Calculated properties

YAl3N4 in Cm by evGW0 from r2SCAN -> minimum direct band gap (evGW0) 4.84 eV
Ti3O3N2 in Cmcm by evGW0 from r2SCAN -> minimum direct band gap (evGW0) 3.18 eV
orthorhombic Ca2Si by evGW0 from r2SCAN -> minimum direct band gap (evGW0) 0.99 eV [experiment: band gap 0.9 eV (298 K)]
rhombohedral Al4C3 in R-3m by evGW0 from r2SCAN -> minimum direct band gap (evGW0) 3.20 eV
MgInGaTe4 in I-4 by evGW0 from r2SCAN -> minimum direct band gap (evGW0) 2.59 eV
CaZrGeO5 in P-1 by evGW0 from r2SCAN -> minimum direct band gap (evGW0) 6.82 eV
ZnBeO2 in Pna21 by evGW0 from r2SCAN -> minimum direct band gap (evGW0) 6.05 eV
chalcopyrite MgSiAs2 in I-42d by evGW0 from r2SCAN -> minimum direct band gap (evGW0) 2.17 eV [experiment: band gap 1.83 eV]
SrZnOS in P63mc by evGW0 from r2SCAN -> minimum direct band gap (evGW0) 4.60 eV
Ga2AlTe3 in C2/m by evGW0 from r2SCAN -> minimum direct band gap (evGW0) 2.54 eV
ordered Mg0.25Zn0.75Te in I-42m by evGW0 from r2SCAN -> minimum direct band gap (evGW0) 2.91 eV [experiment: Mg0.25Zn0.75Te (alloy, F-43m): band gap 2.4 eV (UV-vis-NIR transmittance)]
KGaTe2 in I-42d by evGW0 from r2SCAN -> minimum direct band gap (evGW0) 2.69 eV
chalcopyrite BeSnAs2 by evGW0 from r2SCAN -> minimum direct band gap (evGW0) 1.76 eV
perovskite BiRhO3 by evGW0 from r2SCAN -> minimum direct band gap (evGW0) 1.66 eV
TiSnO4 in Cmmm by evGW0 from r2SCAN -> minimum direct band gap (evGW0) 4.07 eV
AgIn3P2Te2 in P-4m2 by evGW0 from r2SCAN -> minimum direct band gap (evGW0) 0.79 eV
Zn2Al2S5 in P21 by evGW0 from r2SCAN -> minimum direct band gap (evGW0) 5.03 eV
MgBeSe2 in I-42d by evGW0 from r2SCAN -> minimum direct band gap (evGW0) 4.69 eV
chalcopyrite AgAlTe2 by evGW0 from r2SCAN -> minimum direct band gap (evGW0) 2.47 eV [experiment: band gap 2.2 eV (chalcopyrite)]
Cs3Bi in Fm-3m by evGW0 from r2SCAN -> minimum direct band gap (evGW0) 1.84 eV
skutterudite Sn3Ir2Te3 by evGW0 from r2SCAN -> minimum direct band gap (evGW0) 1.20 eV
CaSi2O5 in P-1 by evGW0 from r2SCAN -> minimum direct band gap (evGW0) 8.91 eV
SrAs2O6 in P-31m by evGW0 from r2SCAN -> minimum direct band gap (evGW0) 7.28 eV
CaGe2O5 in P-1 by evGW0 from r2SCAN -> minimum direct band gap (evGW0) 5.83 eV